DFT results

## BaGeSi (R3m)
PBE results
ΔE_f: -0.32 eV/atom

## orthorhombic ScInAlGaN4 (Imma, No. 74)
LDA results
remark: doubtful: the k-points may have missed a band edge, or a crossing of bands
calculated E_g: 1.83 eV

## rhombohedral ordered Ga0.5Al0.5N (R3m, No. 160)
r²SCAN results
calculated E_g: 3.20 eV

## tetragonal KLaCrO4 (I4mm, No. 107)
MACE-MPA-0 (machine-learned potential) results
volume: 13.5 Å³ per atom

## Ti2Cd (I4/mmm)
PBE results
min. optical phonon freq. at Γ (imag. as negative): 101.3 cm^-1

## Al2CO (P-6m2)
PBEsol results
volume: 10.6 Å³ per atom

## tetragonal PbFeO2 (P4/mmm, No. 123)
r²SCAN results
DOS near E_F (about ±0.2 eV): 0.267 states/eV per atom
mean Fermi speed: 3.329 10⁵ m/s
electron spin polarization in an energy window around E_F: -56.05 %
largest atomic spin magnetic moment: 3.403 μ_B

## hexagonal AuAg2Sn (P-6m2, No. 187)
PBEsol results
remark: without LO-TO splitting
top zone-centre optical mode: 156 cm^-1

## tetragonal perovskite PbTiO3, -1% equibiaxial strain in (001)
GW (G0W0@LDA) results
calculated E_g: 3.26 eV

## monoclinic ordered PbGe0.5Si0.5 (C2/m, No. 12)
LAK results
DOS near E_F (about ±0.2 eV): 0.378 states/eV per atom

## BN, freestanding sheet, -1.2% uniaxial strain along the shortest lattice vector
HSEsol results
calculated E_g: 5.75 eV

## monoclinic Al4AsN3 (Cm, No. 8)
LAK results
remark: doubtful: it includes the strain energy of another functional's geometry
ΔE_f: -0.92 eV/atom

## orthorhombic HfZr2TiS8 (Pmm2, No. 25)
PBEsol results
largest atomic spin magnetic moment: 0.197 μ_B

## monoclinic ordered W0.5Mo0.5S2 (Pm, No. 6), (001) in-plane biaxial strain of +1%, no out-of-plane cell relaxation
HSE06@PBE results
calculated E_g^dir: 2.121 eV
lab value: unstrained W0.5Mo0.5S2 (alloy, P63/mmc): smallest direct gap 1.85 eV (photoluminescence)

## tetragonal Pb2ZrTiO6 (P4/mmm, No. 123)
PBE results
remark: without LO-TO splitting
top zone-centre optical mode: 763 cm^-1

## orthorhombic GdScO3, uniaxially strained by +0.8% along [010]
PBEsol results
magnetic moment: 1.40 μ_B/atom